| formula | symmetry | system | theory | IP [eV] | expt. |
|---|---|---|---|---|---|
| (11-20)-oriented wurtzite cadmium sulphide surface | P63mc, hexagonal | 10.5 Å thick | SCAN | 6.35 | CdS (P63mc): ionisation energy 7.26 eV (photoemission) |
| (001)-oriented PbCl2-type barium fluoride surface | - | 4.0 Å thick | PBE | 7.69 | - |